| formula | space group | system | functional | remark | result | experiment |
|---|---|---|---|---|---|---|
| SrV₂O₆ (strontium metavanadate) | C2/c | (001) surface plane, 11.2 Å thick | PBEsol+U | doubtful: it includes the strain energy of another functional's geometry | surface energy per unit area 0.52 J m-2 | - |
| Sc₅AuAl₄ | P4/mmm | - | DFT (PBEsol) | doubtful | density of states N(E) averaged over approximately E_F ± 0.2 eV 0.685 states/eV per atom | - |
| 15R-zinc monosulfide | - | Nb_Zn (site 4 of 5), 20% Nb-doped | B3PW91 | doubtful: the moment doesn't fit the electron count, so bands are partly filled on this k-mesh | calculated widest band gap in the vicinity of the Fermi level 0.959 eV; calculated HOMO-LUMO energy gap ΔE_HL 0.000 eV; total magnetization of the cell 1.117 μ_B; largest single-site spin moment (m_max) 0.646 μ_B | undoped ZnS (zincblende, F-43m): band gap = 3.68 eV (300 K) |
| PbSnS₂ | P3̄m1 | - | r2SCAN meta-GGA | - | lattice parameter a 4.164 Å; lattice parameter c 20.44 Å; crystallographic density D_x 6.330 g/cm³; average nearest-neighbour interatomic distance 2.937 Å; shortest interatomic contact 2.909 Å | PbSnS2 (teallite, Pnma): density = 6.57 g/cm³ (calculated from X-ray cell) |
| BSeS | P1̄ | - | HSE06+D3 | - | volume per atom 24.8 Å3/atom | - |
| NbSiSe | P4/nmm | - | r²SCAN+D3(BJ) | - | lattice parameter a 3.421 Å; lattice parameter c 9.335 Å | - |
| PtTe₂ (platinum ditelluride) | C2/m | sheet, 3-layer-thick film | rVV10 | - | workfunction 4.63 eV | PtTe2 (1T, P-3m1): work function = 4.65 eV (single crystal, (001) face, ultraviolet photoelectron spectroscopy) |
| HfNb6Mo2 | C2/m | - | r²SCAN+SOC | - | density of states N(E) averaged over approximately E_F ± 0.2 eV 1.067 states/eV per atom | - |
| Ag₃AsS₄ (silver tetrathioarsenate) | Pmn2₁ | (100) surface plane, 3.9 Å thick | MS0 | doubtful: it includes the strain energy of another functional's geometry | surface energy per unit area 0.33 J m-2 | - |
| ZrV₂Ga₄ | I4/mmm | (101) surface plane, 8.0 Å thick | HSE12s | - | calculated band-gap energy 0.00 eV | - |
| CaSnTeO6 | P312 | (11-20) surface, 7.9 Å film | HSE06 hybrid DFT | - | VBM depth below vacuum 7.98 eV | - |
| Co₅Al₃Ga₃ | Imm2 | - | OFR2 | doubtful: it includes the strain energy of another functional's geometry | energy relative to the composition-weighted average of Co₅Ga₆ and Co₅Al₆ in their Immm forms -6.038 meV per atom | - |
| CoVO₄ | C2/m | - | r²SCAN+rVV10 | - | calculated band-gap energy 1.30 eV | - |
| rock-salt GaTe | Fm-3m | (001) surface, 14.5 Å film | r2SCAN meta-GGA | - | density of states N(E) averaged over approximately E_F ± 0.2 eV 0.406 states/eV per atom | - |
| InGa4Sb5 | I-4 | (100) surface, 9.8 Å film | r2SCAN meta-GGA | - | VBM depth below vacuum 4.90 eV | - |
| CaLa4Ag5 | P4/mmm | (110) surface, 5.2 Å film | r2SCAN meta-GGA | doubtful | density of states N(E) averaged over approximately E_F ± 0.2 eV 1.200 states/eV per atom | - |